## ordered CaHf1.5Zr0.5Ir2 (C222)
PBEsol results
density of states within about 0.4 eV of the Fermi level: 0.613 states/eV per atom
shear modulus (Hill average): 34.36 GPa
Young's modulus (Hill average): 94.78 GPa
highest zone-centre vibration of the computed cell: 237.1 cm⁻¹
energy of mixing from CaHf2Ir2 and CaZr2Ir2 in the I4/mmm structure: 0.491 meV/atom
Poisson's ratio (Hill average): 0.379

## Cd2HgS2Se (P1)
PBEsol results
remark: without LO-TO splitting
highest zone-center phonon: 317 cm⁻¹

## Ga7P3N3Sb (R3m)
PBEsol results
formation energy: -0.12 eV per atom

## BeCs4As2 (R-3m)
HSE06 results
computed band gap: 1.47 eV

## ScZr4In (Cmmm)
AM05 results
remark: doubtful: it includes the strain energy of another functional's geometry
formation energy: -0.18 eV per atom

## ZnAg2MgBa (Imm2)
PBEsol results
lattice constant a: 4.320 Å
lattice constant b: 4.424 Å
lattice constant c: 12.36 Å
density: 6.225 g/cm³
mean distance to the nearest neighbour: 2.854 Å

## beta-NbNO
HSE06 results
computed smallest direct gap: 2.869 eV
experiment: NbNO (P21/c): optical gap = 2.1 eV (at an unstated temperature, on a film)

## Al3BP3Sb (P3m1)
OFR2 results
density of states within about 0.2 eV of the Fermi level: 0.145 states/eV per atom

## Sc2VZnN (P4/mmm)
r2SCAN results
density: 4.759 g/cm³
mean distance to the nearest neighbour: 2.259 Å
lattice constant a: 4.435 Å
lattice constant c: 3.908 Å
mean distance from the V site to its 2 nearest neighbours: 1.954 Å

## Mg2AuGaS4 (I-42m)
HSE06 results
volume: 21.9 Å³ per atom

## GaAuSe2 (C2), cell parameters taken from AuInSe2
PBEsol results
lowest optical phonon at the zone centre (negative if imaginary): 21.28 cm⁻¹

## InLiF4 (Cmmm)
r2SCAN results
volume: 12.0 Å³ per atom
experiment: InLiF4 (Pbcn): volume = 11.54 Å³/atom (diffraction)

## W2Mo2S7Se (P3m1), -1.5% biaxial strain in the (0001) plane
SCAN0 results
computed band gap: 2.15 eV

## ZnS (zinc monosulfide) (P3m1), (11-20) biaxial strain, ε = +1%
PBEsol results
lowest optical phonon at the zone centre (negative if imaginary): 27.28 cm⁻¹
mean electronic relative permittivity: 6.093
long-wavelength refractive index (mean over directions): 2.468
experiment: unstrained ZnS (cubic, F-43m): electronic permittivity = 5.13; unstrained ZnS (phase not stated): refractive index = 2.368 (single crystal, at 589.3 nm, 300 K)

## ordered Zr0.5Ti0.5Zn2 (Pmmm)
HSE06 results
formation energy: -0.21 eV per atom

## Be4SO3 (Amm2)
PBEsol results
remark: without LO-TO splitting
highest zone-center phonon: 901 cm⁻¹

## Sr5BaSSe3Te2 (Cm), under uniaxial strain of -2.4% in the [100] direction, other dimensions fixed
SOGGA results
computed band gap: 1.50 eV

## Ba2ScBiO6 (R-3), +1% biaxial strain in the (0001) plane
r2SCAN results
remark: without LO-TO splitting
highest zone-center phonon: 695 cm⁻¹

## GaBr2I (P-1), pressurized to 4 GPa
LDA results
computed band gap: 1.84 eV

## KAlSiO4 (I-4)
r2SCAN results
electron effective mass: 0.51 electron masses

## LuLaPS (R3m)
r2SCAN results
density: 6.703 g/cm³
mean distance to the nearest neighbour: 2.798 Å
lattice constant a: 4.023 Å
lattice constant c: 19.98 Å
mean distance from the Lu site to its 6 nearest neighbours: 2.766 Å

## CdSr2O3 (Immm)
PBEsol results
remark: doubtful: two programs disagree under PBEsol
static dielectric constant: 35.2

## SrZn2GaSi (I4mm), +1.6% uniaxial strain along [100]
PBEsol results
lowest optical phonon at the zone centre (negative if imaginary): 74.70 cm⁻¹

## YSO (Cmce)
r2SCAN+rVV10 results
formation energy: -3.00 eV per atom

## Al2GaSb3 (Imm2)
PBEsol results
lowest optical phonon at the zone centre (negative if imaginary): 56.04 cm⁻¹
mean lattice thermal conductivity at 300 K: 34.04 W/(m K)
mean lattice thermal conductivity at 300 K with a single isotope of each element: 34.72 W/(m K)

## LiRbGeF6 (P312)
r2SCAN results
density: 3.341 g/cm³
mean distance to the nearest neighbour: 1.940 Å
lattice constant a: 5.132 Å
lattice constant c: 6.080 Å
mean distance from the Ge site to its 6 nearest neighbours: 1.806 Å

## ZrLaN2 (R-3m)
MACE-MPA-0 (machine-learned potential) results
volume: 14.7 Å³ per atom

## CoRh2In (Fm-3m)
HSE06 results
volume: 14.9 Å³ per atom

## ordered PbSi0.25Ge0.75 (R3m)
MACE-MPA-0 (machine-learned potential) results
elastic constant C44: 1.91 GPa
Poisson's ratio (Hill average): 0.435
longitudinal speed of sound in a polycrystal: 2.357 km/s
transverse speed of sound in a polycrystal: 0.801 km/s
elastic Debye temperature: 85.84 K

## Ag4Cl3Br (I-42m), +1.5% uniaxial strain along [001], other dimensions held
GFN1-xTB (tight binding) results
energy relative to the unstrained cell: 0.876 meV/atom
uniaxial stress, positive in tension: 0.649 GPa

## NbNi2Si2 (I4/mmm)
PBEsol results
volume: 12.7 Å³ per atom

## Si4GeSn3 (Pmm2), +1.6% biaxial strain in the (010) plane, other dimensions held
PBEsol results
density of states within about 0.2 eV of the Fermi level: 0.055 states/eV per atom
energy relative to the unstrained cell: 6.180 meV/atom
mean in-plane stress, positive in tension: 2.348 GPa